Calculated properties

| Crystal | Space group | Case | Method | Remark | Result | observed |
|---|---|---|---|---|---|---|
| tetragonal Nb₂Pt | P4/nmm | - | HSEsol | - | atomic volume 16.7 A^3/atom | - |
| tetragonal Hg₄Ag₃ | I4/mmm | - | DFT (r2SCAN) | - | mean density of states in a window of roughly ±0.2 eV centred on E_F 0.297 states/eV per atom | - |
| cubic TaMn | Pm3̄m | - | DFT (PBEsol) | without LO-TO splitting | ω_max(Γ) 229 cm-1 | - |
| hexagonal SrCuAs | P6₃/mmc | - | hybrid DFT (HSE06) | - | atomic volume 22.6 A^3/atom | - |
| trigonal Cd₄Be₂STe₅ | P3m1 | - | DD-RSH-CAM | - | theoretical direct band gap 1.622 eV | - |
| orthorhombic Be₂CdZnTe₂Se₂ | Pmm2 | - | DFT (PBEsol) | - | electron effective mass 0.19 m₀ | - |
| cubic Y₃Al | Pm3̄m | - | OFR2 | - | ΔE_f -0.19 eV/atom | - |
| trigonal AlInWO₆ | P312 | (101̄0) biaxial strain, ε_∥ = +2%, ε_⊥ = 0 | DFT (r2SCAN) | without LO-TO splitting | ω_max(Γ) 806 cm-1 | - |
| AlGeO3 | P-31m | - | DFT (PBEsol) | - | zero-frequency electronic refractive index (directional average) 1.894; optical anisotropy Δn (n_e − n_o) 0.107 | - |
| rhombohedral Hf₂NiGa₃ | R3̄m | - | rMS-RPBEl | - | ΔE_f -0.54 eV/atom | - |
| rhombohedral HgCd₄SeTe₄ | R3m | - | PET-OMAD-S+D3(BJ) (machine-learned potential) | - | isotropic shear modulus μ (Hill approximation) 11.93 GPa; E_Hill 33.01 GPa; elastic stiffness coefficient c11 68.02 GPa; elastic stiffness coefficient c12 38.87 GPa; elastic stiffness coefficient c13 35.08 GPa; elastic stiffness coefficient c33 69.83 GPa | - |
| tetragonal Ti₄RuPd | P4/mmm | - | DFT (LDA) | - | theoretical bandgap 0.00 eV | - |
| tetragonal VPd₂Cu | P4/mmm | - | SevenNet-l3i5 (machine-learned potential) | - | lowest ω_opt(Γ) (< 0 if imaginary) 89.01 cm-1 | - |
| trigonal Mg₄CdZnO₆ | P3̄m1 | -2.4% [0001] uniaxial strain | DFT (r2SCAN) | - | theoretical direct band gap 2.992 eV | - |
| cubic TiPdCuGa | F4̄3m | - | MACE-MPA-0 (machine-learned potential) | - | lowest ω_opt(Γ) (< 0 if imaginary) 102.4 cm-1 | - |
| tetragonal TaIr₃Al₂ | P4/mmm | - | HISS | - | theoretical bandgap 0.00 eV | - |
| tetragonal CaRhN | P4/mmm | - | optB88-vdW | - | elastic stiffness coefficient c13 57.61 GPa; elastic stiffness coefficient c33 586.7 GPa; elastic stiffness coefficient c44 32.87 GPa; polarization-averaged intraband plasma energy 5.657 eV; ab-plane unscreened plasma frequency 2.771 eV; ħω_p,c 8.981 eV | - |
| BaCa4Te5 | C2/m | -3% biaxial strain in the (001) plane | DFT (LDA) | - | theoretical bandgap 1.04 eV | - |
| orthorhombic TaAlSn | Imma | - | vdW-DF-cx | doubtful: it includes the strain energy of another functional's geometry | formation energy referenced to the I4/mcm phases of TaSn₂ and TaAl₂ 54.59 meV atom⁻¹ | - |
| monoclinic CaMg₃H₄As₄ | P2 | - | DFT (r2SCAN) | doubtful: it relaxed to a cell whose proportions differ from the given one's by over 8%; without LO-TO splitting | ω_max(Γ) 2139 cm-1 | - |
| orthorhombic KInS₃ | Cmc2₁ | - | DFT (r2SCAN) | - | lowest ω_opt(Γ) (< 0 if imaginary) -38.08 cm-1 | - |
| In2PAs | P3m1 | +2.4% biaxial strain in the (0001) plane, other dimensions held | HSEsol | - | theoretical bandgap 0.49 eV | - |
| orthorhombic Hg₄ZnSe₂Te₃ | Imm2 | - | Stillinger-Weber (force field) | without LO-TO splitting | ω_max(Γ) 289 cm-1 | - |
| RbNaZn2P2 | P-3m1 | - | DFT (PBEsol) | doubtful | mean clamped-ion dielectric constant 8.817; zero-frequency electronic refractive index (directional average) 2.969 | - |
| tetragonal Co₂Pt₂IrAl | P4mm | - | DFT (r2SCAN) | - | mean density of states in a window of roughly ±0.2 eV centred on E_F 0.740 states/eV per atom; spin polarization near E_F -43.20 %; largest local spin magnetic moment μ_spin 2.159 Bohr magnetons | - |
| Ga3N2As | P3m1 | - | MACE-MPA-0 (machine-learned potential) | - | lowest ω_opt(Γ) (< 0 if imaginary) 29.69 cm-1 | - |
| orthorhombic Na₃SbS₂Se₂ | Fmm2 | - | PET-OMAD-S (machine-learned potential) | without LO-TO splitting | ω_max(Γ) 365 cm-1 | - |
| Heusler ScCu₂Al | - | - | r²SCAN+SOC | - | atomic volume 14.6 A^3/atom | - |
| hexagonal TiPtAl | P6₃/mmc | -1.2% [112̄0] uniaxial strain | r²SCAN-L | - | mean density of states in a window of roughly ±0.2 eV centred on E_F 0.678 states/eV per atom | - |
| MnFe2Ge | Fm-3m | - | DFT (r2SCAN) | - | magnetic moment 1.69 μB per atom | MnFe2Ge (hexagonal DO19, P63/mmc): saturation moment per atom 1.255 μB (5 K, vibrating sample magnetometry) |
| tetragonal MoFeIr₂ | I4̄m2 | - | hybrid DFT (HSE06) | - | theoretical bandgap 0.00 eV | - |
| monoclinic CaZrGeO₅ | C2/c | -0.8% (001) biaxial strain | optB86b-vdW | - | theoretical direct band gap 3.993 eV | - |